Simulation summary

With DFT-HSE06, we obtain for ordered MgZn0.75Cd0.25LaIn (space group P-43m, #215) an average volume per atom of 25.2 Å^3/atom. Calculations on Mg4PdRh (space group Cmmm) with vdW-DF3-opt2 yield an average volume per atom of 17.4 Å^3/atom. With DFT-HSE06, we obtain for TlNa4Cl5 (space group Immm, #71) an average volume per atom of 25.4 Å^3/atom. Calculations on GaBiS2 (space group C2/c, #15) with DFT-PBEsol yield an average volume per atom of 22.2 Å^3/atom. Calculations on VZrInAl (space group P4mm) with PET-OMAD-S (machine-learned potential) yield an average volume per atom of 17.6 Å^3/atom. Calculations on tetradymite-type Sb2SeTe2 (space group R-3m, #166) (-1% isotropic strain within the (11-20) plane) with PET-OMAD-S+D3(BJ) (machine-learned potential) yield an average volume per atom of 27.7 Å^3/atom. Measurements on unstrained Sb2SeTe2 (R-3m) find a volume of 30.32 Å³/atom (302 K, diffraction). With DFT-PBEsol, we obtain for Cs2AuBi (space group Cmcm, #63) (-1.5% isotropic strain within the (100) plane) an average volume per atom of 41.4 Å^3/atom. With GAM, we obtain for holmium monoselenide (space group I4/mmm, #139) (+2% [100] uniaxial strain) an average volume per atom of 28.9 Å^3/atom. Experimentally, unstrained HoSe (Fm-3m) has a volume of 22.91 Å³/atom (diffraction). With DFT-r2SCAN, we obtain for SrHg3Ga (space group I4mm) an average volume per atom of 25.6 Å^3/atom. Calculations on SrNiCu4 (space group P-6m2, #187) with DFT-r2SCAN yield an average volume per atom of 15.3 Å^3/atom. Calculations on LiCo2IO6 (space group R3, #146) (+1.5% isotropic strain within the (10-10) plane) with DFT-PBEsol yield an average volume per atom of 9.8 Å^3/atom. With PET-OMat-S (machine-learned potential), we obtain for hexagonal tungstia (space group P6/mmm, #191) (+2% isotropic strain within the (11-20) plane) an average volume per atom of 16.2 Å^3/atom. Experimentally, unstrained WO3 (P6/mmm) has a volume of 14.99 Å³/atom (diffraction). Calculations on Cr6FePt5 (space group Immm) with PET-OMat-S (machine-learned potential) yield an average volume per atom of 13.1 Å^3/atom. Calculations on MnCo3 (space group P6_3/mmc, #194) (-2% isotropic strain within the (0001) plane) with DFT-PBEsol yield an average volume per atom of 9.7 Å^3/atom. Calculations on Ru2Ir3Ag3 (space group Pmm2, #25) with SevenNet-l3i5 (machine-learned potential) yield an average volume per atom of 15.4 Å^3/atom. With PET-OMAD-S (machine-learned potential), we obtain for PbCdSe2 (space group P6_3mc, #186) an average volume per atom of 29.5 Å^3/atom. Calculations on TiMoTaSe6 (space group P3m1, #156) with BEEF-vdW yield an average volume per atom of 22.7 Å^3/atom. With DFT (LDA), we obtain for cadmium(II) telluride (space group P-3m1, #164) an average volume per atom of 30.0 Å^3/atom. When CdTe (F-43m) is measured, the volume is 34.01 Å³/atom (diffraction). Calculations on Hf4GaGeB2 (space group P-6m2, #187) with DFT-r2SCAN yield an average volume per atom of 17.3 Å^3/atom. With revTPSS, we obtain for rock-salt lanthanum mononitride (space group Fm-3m, #225) an average volume per atom of 18.5 Å^3/atom. Experimentally, LaN (Fm-3m) has a volume of 18.30 Å³/atom (diffraction). With HSE03, we obtain for Mn6NiBi2 (space group P-62m, #189) an average volume per atom of 20.0 Å^3/atom. Calculations on Ca3Mn2FeO9 (space group P3m1, #156) with MACE-MPA-0 (machine-learned potential) yield an average volume per atom of 11.2 Å^3/atom. Calculations on tetragonal zircon bismuth vanadium tetraoxide (space group I4_1/amd, #141) (+1.6% isotropic strain within the (100) plane) with DFT-HSE06 yield an average volume per atom of 14.6 Å^3/atom. Measurements on unstrained BiVO4 (I41/amd) find a volume of 14.63 Å³/atom (diffraction). Calculations on Y2Sn3Si2 (space group C2/m) with DFT-HSE06 yield an average volume per atom of 23.4 Å^3/atom. Calculations on Hf7NbC2N2 (space group Pmm2) with BEEF-vdW yield an average volume per atom of 15.7 Å^3/atom. Calculations on VFe2Al (space group Fm-3m) (+0.5% biaxial strain in the (001) plane) with DFT-r2SCAN yield an average volume per atom of 11.4 Å^3/atom. Calculations on Sn2N3O10 (space group Cm, #8) with DFT-PBEsol yield an average volume per atom of 14.0 Å^3/atom. With DFT-r2SCAN, we obtain for Hf3FeIr2 (space group P4/mmm, #123) an average volume per atom of 16.8 Å^3/atom. Calculations on MnAl2Ga (space group P6_3/mmc, #194) (moments aligned ↑↑↓↓) with DFT (LDA) (remark: doubtful) yield an average volume per atom of 14.0 Å^3/atom. With DFT-r2SCAN, we obtain for Y6WO12 (space group R-3, #148) an average volume per atom of 13.5 Å^3/atom. As measured, it has a volume of 13.45 Å³/atom (diffraction). Calculations on bismuth orthoniobate (space group Cmc2_1, #36) (-1.5% isotropic strain within the (001) plane) with DFT-r2SCAN yield an average volume per atom of 13.6 Å^3/atom. Experimentally, unstrained BiNbO4 (P-1) has a volume of 13.55 Å³/atom (diffraction). Calculations on GeSb4S7 (space group P-3m1, #164) (+1.5% isotropic strain within the (0001) plane) with rev-vdW-DF2 yield an average volume per atom of 23.9 Å^3/atom.